{"compound": "PrTiO3", "space_group": "R-3c, rhombohedral", "system": "(0001) biaxial strain, ε = -2%", "method": "PET-OMat-S (machine-learned potential)", "cell volume per atom [Å³/atom]": 12.2}
{"compound": "ScAl2GaO6", "space_group": "R3, rhombohedral", "method": "LDA", "remark": "doubtful: it includes the strain energy of another functional's geometry", "formation enthalpy [eV per atom]": -3.19}
{"compound": "BN", "space_group": "P-6m2, hexagonal", "system": "(0001) biaxial strain, ε = +2%", "method": "GFN1-xTB (tight binding)", "ΔE vs. the undeformed cell [meV/atom]": 23.42, "average in-plane stress (σxx + σyy)/2 (tensile > 0) [GPa]": 19.39}
{"compound": "KAu3S2", "space_group": "C2/m, monoclinic", "system": "under uniaxial strain of +0.75% in the [001] direction", "method": "r²SCAN", "lattice parameter a [Å]": 18.01, "unit-cell edge length b [Å]": 4.417, "c [Å]": 8.784, "crystallographic density Dx [g/cc]": 7.298, "mean nearest-neighbour (NN) spacing [Å]": 2.469, "minimum distance from S to its nearest neighbors [Å]": 2.307}
{"compound": "RbTe2Se6", "space_group": "R-3m, rhombohedral", "method": "r²SCAN", "theoretical band gap [eV]": 0.00}
{"compound": "Cd2SSe", "space_group": "R-3m", "system": "-0.8% biaxial strain in the (0001) plane", "method": "PBE+D3", "remark": "doubtful: the average over energy may be far from the value at the Fermi level itself, and can even change the other way", "density of electronic states g(E) within roughly 0.2 eV on either side of the Fermi level [states/eV per atom]": 0.109}
{"compound": "ZnIn5", "space_group": "R32, rhombohedral", "system": "(0001) biaxial strain, ε = +1%", "method": "PBEsol", "remark": "doubtful", "ΔE vs. the undeformed cell [meV/atom]": 0.936}
{"compound": "RuSi", "space_group": "F-43m, cubic", "method": "HSE06", "remark": "doubtful: the step to a band edge, which was taken from another method's bands, may not hold here", "theoretical band gap [eV]": 0.56, "experiment": "RuSi (P213): band gap 0.31 eV (activated resistivity)"}
{"compound": "Ni3Sn2Bi2", "space_group": "C2/m", "system": "-3% biaxial strain in the (010) plane", "method": "PBEsol", "ΔE vs. the undeformed cell [meV/atom]": 15.63, "average in-plane stress (σxx + σyy)/2 (tensile > 0) [GPa]": -4.831}
{"compound": "LiH", "space_group": "P6_3/mmc, hexagonal", "method": "vdW-DF", "lowest optical-branch frequency at the BZ center (negative for an imaginary mode) [cm^-1]": -55.07}
{"compound": "sinoite (Si2N2O)", "system": "(001) biaxial strain, ε = +1.2%", "method": "PBE", "cell volume per atom [Å³/atom]": 12.5, "experiment": "unstrained Si2N2O (Cmc21): volume 11.76 Å³/atom (diffraction)"}
{"compound": "Hf3Zr2S5Te5", "space_group": "P3m1", "system": "+1.5% biaxial strain in the (0001) plane, other dimensions held", "method": "LDA", "remark": "doubtful", "density of electronic states g(E) within roughly 0.4 eV on either side of the Fermi level [states/eV per atom]": 0.205}
{"compound": "Li3PS4", "space_group": "I-42m, tetragonal", "system": "(110) in-plane biaxial strain of +1.5%, no out-of-plane cell relaxation", "method": "PBE", "remark": "doubtful", "hole effective mass (harmonic mean over directions) [m_e]": 1.546}
{"compound": "Ca3Zn6As3BiP2", "space_group": "P31m", "method": "PBEsol+D3(BJ)", "theoretical band gap [eV]": 0.27}
{"compound": "Co4GeSi3", "space_group": "R3", "system": "at 16 GPa", "method": "LDA", "remark": "without LO-TO splitting", "ω_max(Γ) [cm^-1]": 477}
{"compound": "AuAg", "space_group": "P-6m2, hexagonal", "method": "PBEsol", "density of electronic states g(E) within roughly 0.2 eV on either side of the Fermi level [states/eV per atom]": 0.299}